Calculated properties

When Ga2Al2SiO8 (space group Cm) (biaxially strained by +0.75% in the (001) plane) is calculated with DFT-LDA, the mean electron effective mass is 0.36 m_e.

Experiment gives unstrained AsI3 (rhombohedral molecular, R-3) a = 7.208, c = 21.415 Å (300 K, hexagonal setting, synchrotron powder XRD). When AsI3 (space group R-3) (uniaxial strain ∥ [1-100]: -1.6%) is calculated with r2SCAN+D3(BJ) (remark: doubtful), the lattice constant c is 20.69 Å, the mean distance to the nearest neighbour is 2.674 Å, the shortest distance from As to its first shell of neighbours is 2.673 Å and the longest distance from As to its first shell of neighbours is 3.192 Å.